{"compound": "indium antimonide", "system": "at 4 GPa", "measured": "InSb (F-43m) at ambient pressure: volume = 34.12 Å³/atom (diffraction)", "method": "r2SCAN", "volume per atom [Å3/atom]": 32.6}
{"compound": "BiSb3Se4Te2", "space_group": "Pm", "method": "MACE-MPA-0+D3(BJ) (machine-learned potential)", "volume per atom [Å3/atom]": 28.5}
{"compound": "C2PbSi", "space_group": "R3m", "method": "SevenNet-0 (machine-learned potential)", "volume per atom [Å3/atom]": 14.5}
{"compound": "ordered Ta0.5Nb0.5P", "space_group": "P3m1", "method": "PET-OMAD-S (machine-learned potential)", "volume per atom [Å3/atom]": 16.0}
{"compound": "AgNaO", "space_group": "F-43m", "system": "+1% biaxial strain in the (001) plane", "measured": "unstrained AgNaO (I-4m2): volume = 17.37 Å³/atom (diffraction)", "method": "PBEsol", "volume per atom [Å3/atom]": 14.7}
{"compound": "LaMnZn2", "space_group": "P4/mmm", "method": "PBEsol", "volume per atom [Å3/atom]": 18.3}
{"compound": "ordered Mg0.25Zn0.75S", "space_group": "Pm", "system": "+1.2% uniaxial strain along [010]", "method": "PBEsol", "volume per atom [Å3/atom]": 20.1}
{"compound": "GaO6Pb2Sb", "space_group": "P4/mmm", "method": "PBEsol", "volume per atom [Å3/atom]": 12.5}
{"compound": "CuF4Ga", "space_group": "R-3m", "method": "SevenNet-0 (machine-learned potential)", "volume per atom [Å3/atom]": 11.3}
{"compound": "trinickel boride", "space_group": "Pnma", "system": "at 12 GPa", "measured": "Ni3B (Pnma) at ambient pressure: volume = 9.48 Å³/atom (293 K, diffraction)", "method": "optB88-vdW", "volume per atom [Å3/atom]": 9.0}
{"compound": "PdPtSi", "space_group": "F-43m", "method": "PBE", "volume per atom [Å3/atom]": 15.7}
{"compound": "Al2CuTi", "space_group": "R3m", "method": "PET-OMat-S (machine-learned potential)", "volume per atom [Å3/atom]": 15.3}
{"compound": "bismuth telluride", "space_group": "R-3m", "system": "at 4.5 GPa", "measured": "Bi2Te3 (R-3m) at ambient pressure: volume = 33.95 Å³/atom (diffraction)", "method": "LDA", "volume per atom [Å3/atom]": 30.5}
{"compound": "TiGeSi", "space_group": "P2", "system": "at 4 GPa", "method": "PET-OMat-S (machine-learned potential)", "volume per atom [Å3/atom]": 14.7}
{"compound": "ordered W0.5Mo0.5S2", "space_group": "P-6m2", "system": "+2% uniaxial strain along [11-20]", "method": "rev-vdW-DF2", "volume per atom [Å3/atom]": 18.1}
{"compound": "YbSnWO6", "space_group": "P4mm", "system": "at 6 GPa", "method": "LDA", "volume per atom [Å3/atom]": 12.7}